With SCAN, we obtain for the (100) surface of LaSe2 (Immm) (8.6 Å film) a theoretical smallest direct gap of 1.321 eV.

Calculations on a (11-20)-oriented surface of IrCuS2 (R-3m, no. 166) (thickness t = 14.3 Å) with PBEsol yield an electron affinity of 5.0 eV.

Calculations on a neutral Sb vacancy defect (Vac_Sb) in In3AgSb2Te2 (P-4m2, no. 115) (32-atom cell, μ_i = μ_i(pure element)) with r2SCAN+D3(BJ)+SOC (remark: doubtful: it includes the strain energy of another functional's geometry) yield a formation energy of 2.7 eV.

Calculations on Fe8TiY3 (Cm, no. 8) with r2SCAN (remark: doubtful) yield a density of states within about 0.4 eV of the Fermi level of 0.794 states/eV per atom, a spin polarisation near the Fermi level of -56.85 % and a largest spin moment on one atom of 2.581 μB.

Calculations on a (110)-oriented surface of PtMo2Nb (Ama2, no. 40) (thickness t = 8.2 Å) with r2SCAN yield a work function of 4.3 eV.

With r2SCAN, we obtain for a (100)-oriented surface of Pd2Y3 (P4/mbm, no. 127) (thickness t = 11.5 Å) a work function of 3.3 eV.

Calculations on a (110)-oriented surface of columbite-type tin dioxide (thickness t = 7.3 Å) with r2SCAN yield a theoretical band gap of 2.0 eV. In experiments on SnO2 (Pbcn), the band gap is 3.74 eV (film, optical transmission).

Calculations on a neutral Ar interstitial defect (Ar_i) in BaH2O7Br2 (C2/c, no. 15) (24-site supercell) with PBE0 yield a theoretical widest gap near the Fermi level of 6.606 eV and a theoretical gap between filled and empty levels of 6.606 eV.